Computed values

## Ca2MgPd2 (Immm), +2.4% biaxial strain in the (001) plane, other dimensions held
LDA results
N(E) within ~0.2 eV of EF: 0.414 states/eV per atom
E(ε) − E(0): 13.14 meV/atom
half-trace of the in-plane stress tensor (compression negative): 3.855 GPa

## Sc6AlSn (P4/mmm, no. 123)
r2SCAN results
phonon resistivity ρph perpendicular to c at room temperature: 94.83 uOhm cm
phonon resistivity ρph parallel to c at room temperature: 107.6 uOhm cm
e-ph coupling constant: 0.877
electron mean free path (EMFP) at room temperature: 1.531 nm

## Au2Ag3 (C2/m, no. 12)
PBEsol results
ΔEf: -0.05 eV/atom

## ScHf3Zr2 (P-62m, no. 189)
SevenNet-l3i5 (machine-learned potential) results
average volume per atom: 23.1 Å³/atom

## ordered SrNiRuSi1.5Ge0.5 (C2, no. 5), -0.75% biaxial strain in the (001) plane
PBEsol results
remark: without LO-TO splitting
highest optical phonon frequency at Γ: 413 cm^-1

## K2CdBr2Cl2 (C2/m, no. 12), -0.75% biaxial strain in the (001) plane
MS0 results
average volume per atom: 30.9 Å³/atom

## Au3Al2RhS6 (C2/m)
r2SCAN results
harmonic average of the effective mass of holes over crystal directions: 0.669 m0
highest zone-center phonon frequency of the computed cell: 446.7 cm^-1
excess enthalpy over a mechanical mixture of R-3m AuRhS2 and R-3m AuAlS2: -28.60 meV/atom

## Zr4W4Al3Ga (Amm2)
PBEsol results
N(E) within ~0.4 eV of EF: 0.491 states/eV per atom

## LuBiO2S (P3m1)
PBEsol results
me*: 0.52 m0

## Sb4Se2S (R-3m), at 1.5 GPa
r2SCAN+D3(BJ) results
average volume per atom: 26.6 Å³/atom

## ordered AlP0.25As0.5Sb0.25 (I-42m, no. 121), +2% uniaxial strain along [100]
r2SCAN results
average volume per atom: 23.9 Å³/atom

## ordered Hf3Te0.5Se1.5 (Amm2, no. 38), +1.5% biaxial strain in the (001) plane
r2SCAN+D3(BJ) results
frequency of the lowest Γ-point optical mode (negative values denote imaginary frequencies): 66.45 cm^-1

## Y3Hg2Ga (P4/mmm, no. 123), on the lattice of Y3Au2Ga
PBEsol results
frequency of the lowest Γ-point optical mode (negative values denote imaginary frequencies): 57.42 cm^-1

## ScZrTaO6 (P4_2nm, no. 102), -2.4% biaxial strain in the (001) plane
HSE06 results
a-axis lattice constant: 4.677 Å
unit-cell edge length c: 9.656 Å
mass per unit volume: 6.497 g/cm³
mean distance to the closest neighbouring atom: 1.991 Å
shortest Zr–X distance (X in the first shell): 2.046 Å
longest Zr bond length in the first coordination shell: 2.104 Å

## In4BiSb3 (I4mm, no. 107), at 2 GPa
LDA results
N(E) within ~0.2 eV of EF: 0.297 states/eV per atom

## carbon dioxide phase I
HSE06+D3 results
frequency of the lowest Γ-point optical mode (negative values denote imaginary frequencies): 58.57 cm^-1

## Rb3AgBr2 (I4/mmm, no. 139)
r2SCAN results
frequency of the lowest Γ-point optical mode (negative values denote imaginary frequencies): 20.98 cm^-1

## HfTi5N6 (P-6m2, no. 187)
HSE06 results
average volume per atom: 9.7 Å³/atom

## 3R-tantalum disulphide, -1% uniaxial strain along [0001]
HSE06+D3(BJ) results
N(E) within ~0.2 eV of EF: 0.585 states/eV per atom
mean magnitude of the group velocity on the Fermi surface: 3.501 10⁵ m/s
E(ε) − E(0): 0.501 meV/atom
applied uniaxial stress (σ > 0 for tension): -0.873 GPa

## YRu2GeSi (I4mm, no. 107), +1% biaxial strain in the (001) plane
r2SCAN+SOC results
remark: doubtful: the average over energy may be far from the value at the Fermi level itself, and can even change the other way
N(E) within ~0.2 eV of EF: 0.445 states/eV per atom

## 2H-tungsten(IV) selenide (P6_3/mmc, no. 194)
rVV10 results
remark: doubtful
κph ∥ c at room temperature: 2.817 W/(m K)
expt.: thermal conductivity 2.45 W/(m K) (along c, 295 K, time-domain thermoreflectance)

## TlHGeF6 (P1, no. 1), on the lattice of TlHSnF6
PBEsol results
mean distance to the closest neighbouring atom: 1.667 Å
average of the 6 shortest interatomic distances from the Ge site: 1.844 Å

## ThSi2-type yttrium disilicide (I4_1/amd, no. 141), +1.5% biaxial strain in the (001) plane
HSE06 results
average volume per atom: 19.2 Å³/atom
expt.: unstrained YSi2 (P6/mmm): volume 17.71 Å³/atom (diffraction)

## Mo2Mn3Si (R-3m, no. 166), on the lattice of Nb2Mn3Si
PBEsol+SOC results
magnetic moment: 0.77 μ_B/atom